tetragonal CuKNa4O2Se (space group P4/mmm, no. 123) was studied in LDA+U, where its direction-averaged optical dielectric constant equals 3.592, its direction-averaged n(0) equals 1.895 and its birefringence n_∥ − n_⊥ relative to the optic axis equals 0.026.
trigonal AgH6InRu (space group P312, no. 149) was studied in r2SCAN (remark: without LO-TO splitting), where its highest Γ-point phonon frequency equals 1817 1/cm.
Within PET-MAD-S 1.6+D3(BJ) (machine-learned potential), rhombohedral CdHg4Mg2S7 (space group R3m, no. 160) (+1.5% biaxial strain in the (0001) plane) is found to have a softest optical mode frequency at q = 0 (negative if unstable) of 16.03 1/cm.
Within PBEsol, trigonal Al3GaN4 (space group P3m1, no. 156) (-1.2% uniaxial strain along [0001]) is found to have a mean atomic volume of 10.6 Å³ per atom.
Within BEEF-vdW, Mg2Zn4S5Se (space group Pmm2) (remark: doubtful: the gap is so narrow that the bands may be inverted) is found to have a conduction-band effective mass of 0.27 m0.
Within vdW-DF2, tetragonal Ca3S4Sr (space group P4/mmm, no. 123) (remark: without LO-TO splitting) is found to have a highest Γ-point phonon frequency of 278 1/cm.
Within PBEsol+D3(BJ), CaMgC3 (space group Pmn21) is found to have a conduction-band effective mass of 0.58 m0.
Within HSE06, hexagonal Al3Ir2RhZr3 (space group P-62m, no. 189) is found to have a DOS within ~0.2 eV of E_F of 0.419 states/eV per atom.
Within HISS, orthorhombic GeSe2SiTh2 (space group Immm, no. 71) is found to have a DOS within ~0.4 eV of E_F of 0.117 states/eV per atom.
hexagonal Al3Nb2Ni (space group P63/mmc, no. 194) was studied in PBEsol, where its softest optical mode frequency at q = 0 (negative if unstable) equals 134.0 1/cm, its phonon contribution to the basal-plane electrical resistivity at 300 K equals 39.13 micro-ohm cm, its phonon-limited resistivity along the c axis at 300 K equals 9.486 micro-ohm cm, its electron-phonon coupling strength λ equals 0.127 and its average distance an electron travels between collisions at 300 K equals 14.49 nm.
orthorhombic HfN2Zr (space group Pmma, no. 51) was studied in PBEsol, where its formation energy from the elements equals -1.87 eV per atom.
monoclinic Cl2Se2Zr (space group C2/m, no. 12) was studied in HSE12, where its calculated band gap equals 2.00 eV.
Within r2SCAN, monoclinic AlGaS3 (space group Cc, no. 9) is found to have a mean atomic volume of 21.9 Å³ per atom.
Within HSE06, cubic BiRhZr (space group F-43m, no. 216) is found to have a calculated E_g^dir of 1.732 eV.
Within HSE06, rhombohedral Au2BaMg (space group R-3m, no. 166) is found to have an elastic-constant Debye temperature T_D of 168.8 K.
cubic Br6PdTl2 (space group Fm-3m, no. 225) was studied in BLYP, where its formation energy from the elements equals -0.74 eV per atom.
monoclinic Cd4MgSe5TeZn (space group Cm, no. 8) was studied in RS-DDH, where its calculated band gap equals 1.85 eV.
trigonal Ge2In2Te5 (space group P-3m1, no. 164) was studied in rVV10, where its formation energy from the elements equals -0.19 eV per atom.
Within PBEsol, AuSiP2 (space group P-4m2) is found to have a formation energy from the elements of -0.11 eV per atom.
Within PET-OMAD-S (machine-learned potential), rhombohedral Hg4MgS4Se (space group R3m, no. 160) is found to have a formation energy from the elements of -0.40 eV per atom.
Cs2PtF4Cl2 (space group I4/mmm) (+2% uniaxial strain along [001]) was studied in r2SCAN, where its softest optical mode frequency at q = 0 (negative if unstable) equals 32.04 1/cm, its direction-averaged optical dielectric constant equals 2.642, its direction-averaged n(0) equals 1.625 and its birefringence n_∥ − n_⊥ relative to the optic axis equals 0.141.
Within PET-OMat-S+D3(BJ) (machine-learned potential), trigonal CdMgSe4Zn2 (space group P3m1, no. 156) is found to have a compression modulus of 54 GPa.
Within r²SCAN+SOC, hexagonal In4LaSc (space group P6/mmm, no. 191) (remark: doubtful) is found to have a DOS within ~0.2 eV of E_F of 0.419 states/eV per atom.
Within HSE06, tetragonal AsScSr (space group P4/nmm, no. 129) is found to have a compression modulus of 24 GPa.
Within HSE06, monoclinic CaF6Te (space group C2/m, no. 12) is found to have a mean atomic volume of 20.3 Å³ per atom.
Within PBEsol, Fe2PtPd (space group P4/mmm) (+0.8% biaxial strain in the (001) plane) (remark: without LO-TO splitting) is found to have a highest Γ-point phonon frequency of 246 1/cm.
Within GW (G0W0@r²SCAN), CaF2 (space group Fm-3m) (-2.25% uniaxial strain along [111]) is found to have a calculated E_g^dir of 11.18 eV. Experiment gives unstrained CaF2 (fluorite, Fm-3m) a smallest direct gap of 11.7 eV (single crystal, Γ15-Γ1 interband transition, above exciton peak, reflection spectra).
orthorhombic Ag2S2Se2SiZn (space group Fmm2, no. 42) was studied in r2SCAN, where its formation energy from the elements equals -0.51 eV per atom.
orthorhombic CN (space group Pnnm, no. 58) was studied in PBEsol, where its softest optical mode frequency at q = 0 (negative if unstable) equals 290.0 1/cm, its direction-averaged optical dielectric constant equals 5.290 and its direction-averaged n(0) equals 2.300. In experiments on CN (Pbca), the refractive index is 1.462 (film, at 670 nm, 100 K, two-laser interferometry).
cubic OSc6Zn2 (space group Fm-3m, no. 225) (on the lattice of Mg2Sc6O) was studied in WC, where its DOS within ~0.2 eV of E_F equals 0.950 states/eV per atom.
tetragonal Br2LiRb (space group P4/nmm, no. 129) was studied in HSE06, where its formation energy from the elements equals -1.82 eV per atom.
rhombohedral S2Se2TeZn5 (space group R3m, no. 160) (+3% biaxial strain in the (10-10) plane) was studied in PBEsol, where its calculated band gap equals 0.00 eV.